Relaxed structures from a DFT study of Ge (Fd-3m) with Zn on 0.781% of the Ge sites (3.4×10²⁰ cm⁻³); periodic array of neutral dopants, at the undoped r2SCAN lattice

They can include metastable forms, forms that only their symmetry keeps from distorting, and reference structures, such as a clean host or a free molecule. Many lattices were held, and may come from another functional.

A doped cell (127 Ge and 1 Zn atoms), relaxed in r2SCAN on the undoped crystal's lattice:
128
Lattice="0 11.353 11.353 11.353 0 11.353 11.353 11.353 0" pbc="T T T"
Ge 0.697 0.681 0.697
Ge 3.542 3.543 0.704
Ge 6.391 6.392 0.704
Ge 9.253 9.236 0.697
Ge 3.548 0.708 3.548
Ge 0.704 3.543 3.542
Ge 3.548 6.386 3.548
Ge 9.225 6.386 3.548
Ge 6.391 9.229 3.542
Ge 12.062 9.224 3.543
Ge 9.224 12.063 3.536
Ge 6.391 3.543 3.553
Ge 4.968 4.965 4.968
Ge 7.803 7.803 4.965
Ge 10.642 10.645 4.963
Ge 13.483 13.484 4.965
Ge 6.398 0.681 6.398
Ge 3.553 3.543 6.391
Ge 9.253 3.536 6.398
Ge 0.704 6.392 6.391
Ge 6.391 6.38 6.391
Ge 12.062 6.381 6.386
Ge 3.542 9.229 6.391
Ge 9.225 9.222 6.384
Ge 14.905 9.224 6.386
Ge 6.384 12.064 6.384
Ge 12.064 12.061 6.384
Ge 9.223 14.903 6.384
Ge 7.807 4.948 7.807
Ge 4.965 7.803 7.803
Ge 10.642 7.801 7.807
Ge 7.804 10.642 7.804
Ge 13.486 10.645 7.807
Ge 10.645 13.483 7.804
Ge 16.339 13.48 7.807
Ge 13.483 16.322 7.803
Zn 9.224 0.71 9.224
Ge 12.05 3.536 9.196
Ge 3.548 6.386 9.225
Ge 9.224 6.374 9.224
Ge 14.901 6.386 9.223
Ge 6.384 9.222 9.225
Ge 12.064 9.222 9.223
Ge 17.751 9.236 9.196
Ge 3.536 12.063 9.224
Ge 9.224 12.063 9.224
Ge 14.912 12.063 9.224
Ge 6.384 14.903 9.223
Ge 12.064 14.903 9.225
Ge 9.224 17.751 9.224
Ge 6.398 3.536 9.253
Ge 0.697 9.236 9.253
Ge 10.642 4.948 10.642
Ge 7.807 7.801 10.642
Ge 13.483 7.803 10.645
Ge 4.963 10.645 10.642
Ge 10.645 10.642 10.645
Ge 16.339 10.645 10.642
Ge 19.195 13.444 10.606
Ge 7.804 13.483 10.645
Ge 13.486 13.48 10.642
Ge 10.642 16.324 10.642
Ge 16.319 16.321 10.637
Ge 13.483 19.157 10.637
Ge 9.196 3.536 12.05
Ge 6.386 6.381 12.062
Ge 12.057 6.38 12.057
Ge 3.543 9.224 12.062
Ge 9.223 9.222 12.064
Ge 14.906 9.229 12.057
Ge 6.384 12.061 12.064
Ge 12.064 12.064 12.064
Ge 17.751 12.091 12.05
Ge 9.225 14.903 12.064
Ge 14.905 14.901 12.062
Ge 12.062 17.744 12.062
Ge 13.48 4.965 13.48
Ge 10.645 7.803 13.483
Ge 16.321 7.807 13.48
Ge 7.807 10.645 13.486
Ge 13.483 10.641 13.483
Ge 19.16 10.645 13.463
Ge 4.965 13.484 13.483
Ge 10.642 13.48 13.486
Ge 16.319 13.476 13.483
Ge 21.995 13.48 13.463
Ge 7.803 16.322 13.483
Ge 13.48 16.318 13.48
Ge 19.164 16.321 13.483
Ge 10.637 19.157 13.483
Ge 16.322 19.16 13.48
Ge 13.483 22.002 13.483
Ge 9.223 6.386 14.901
Ge 6.386 9.224 14.905
Ge 12.057 9.229 14.906
Ge 9.224 12.063 14.912
Ge 14.901 12.064 14.901
Ge 12.062 14.901 14.905
Ge 17.739 14.901 14.896
Ge 14.901 17.739 14.901
Ge 13.48 7.807 16.321
Ge 10.642 10.645 16.339
Ge 16.318 10.641 16.318
Ge 7.807 13.48 16.339
Ge 13.483 13.476 16.319
Ge 19.16 13.48 16.316
Ge 10.637 16.321 16.319
Ge 16.322 16.318 16.322
Ge 21.998 16.322 16.318
Ge 13.48 19.16 16.322
Ge 19.164 19.157 16.319
Ge 16.319 22.002 16.319
Ge 14.896 14.901 17.739
Ge 17.739 17.744 17.739
Ge 9.196 9.236 17.751
Ge 12.05 12.091 17.751
Ge 13.463 10.645 19.16
Ge 10.606 13.444 19.195
Ge 16.316 13.48 19.16
Ge 13.483 16.321 19.164
Ge 19.16 16.324 19.16
Ge 16.319 19.157 19.164
Ge 21.995 19.177 19.16
Ge 19.195 22.034 19.195
Ge 13.463 13.48 21.995
Ge 16.318 16.322 21.998
Ge 19.16 19.177 21.995
Ge 21.959 22.034 21.959
